{"formula": "ordered In0.6Al0.4As", "sg": "R3m", "case": "neutral In-on-Al antisite defect (site 1 of 2), 40 atoms per supercell", "xc": "r2SCANh", "calculated largest energy gap near the Fermi level [eV]": 1.166, "calculated energy separation between the highest filled and lowest empty states [eV]": 1.166}
{"formula": "Ga2SeS", "sg": "P-6m2", "xc": "HSE06@PBE", "calculated largest energy gap near the Fermi level [eV]": 1.764, "calculated energy separation between the highest filled and lowest empty states [eV]": 1.764}
{"formula": "Al2B3N4P", "sg": "Cm", "case": "neutral N vacancy (next to 2 B), 30-atom cell", "xc": "HSE06", "remark": "doubtful", "calculated largest energy gap near the Fermi level [eV]": 0.936, "cell spin magnetic moment [μ_B]": 0.250, "highest spin moment of any atom [μ_B]": 0.031}
{"formula": "AlAs", "sg": "Cmc21", "case": "Hg substituting for Al, under -1% of biaxial strain in the (10-10) plane, 1 in 16", "xc": "PBEsol", "calculated largest energy gap near the Fermi level [eV]": 1.313, "calculated energy separation between the highest filled and lowest empty states [eV]": 0.000, "measured": "undoped AlAs (F-43m): band gap 2.16 eV (298 K)"}
{"formula": "InCu7O4", "sg": "C2/m", "case": "neutral In-on-Cu antisite defect (site 3 of 4), 24 atoms per supercell", "xc": "r2SCAN+SOC", "calculated largest energy gap near the Fermi level [eV]": 0.225, "calculated energy separation between the highest filled and lowest empty states [eV]": 0.225}
{"formula": "6H-ZnS", "sg": "P63mc", "case": "Ag substituting for Zn (site 2 of 3), 1 in 18", "xc": "PBEsol", "calculated largest energy gap near the Fermi level [eV]": 1.742, "calculated energy separation between the highest filled and lowest empty states [eV]": 0.000, "measured": "undoped ZnS (6H, P63mc): band gap 3.84 eV"}
{"formula": "In2Ga5P7", "sg": "Imm2", "xc": "HSE06", "calculated largest energy gap near the Fermi level [eV]": 2.027, "calculated energy separation between the highest filled and lowest empty states [eV]": 2.027}
{"formula": "Li2ScInO4", "sg": "I-4m2", "xc": "PBEsol", "calculated largest energy gap near the Fermi level [eV]": 2.978, "calculated energy separation between the highest filled and lowest empty states [eV]": 2.978}
{"formula": "RbKTiCl6", "sg": "F-43m", "xc": "WC", "calculated largest energy gap near the Fermi level [eV]": 2.047, "calculated energy separation between the highest filled and lowest empty states [eV]": 2.047}
{"formula": "GaAlO3", "sg": "Cm", "xc": "PBE", "calculated largest energy gap near the Fermi level [eV]": 2.918, "calculated energy separation between the highest filled and lowest empty states [eV]": 2.918, "measured": "GaAlO3 (alloy, R-3c): band gap 6.45 eV (film, XPS energy-loss onset)"}
{"formula": "WTe2", "case": "Mo substituting for W in a sheet, 1 in 12", "xc": "HSEsol", "calculated largest energy gap near the Fermi level [eV]": 1.513, "calculated energy separation between the highest filled and lowest empty states [eV]": 1.513}
{"formula": "KLiTe", "sg": "P4/nmm", "case": "substitutional Ni impurity at the Li site, (001)-oriented, in-plane biaxial strain of +1.5%, 1 of 8 sites doped", "xc": "PBEsol", "calculated largest energy gap near the Fermi level [eV]": 0.956, "calculated energy separation between the highest filled and lowest empty states [eV]": 0.000}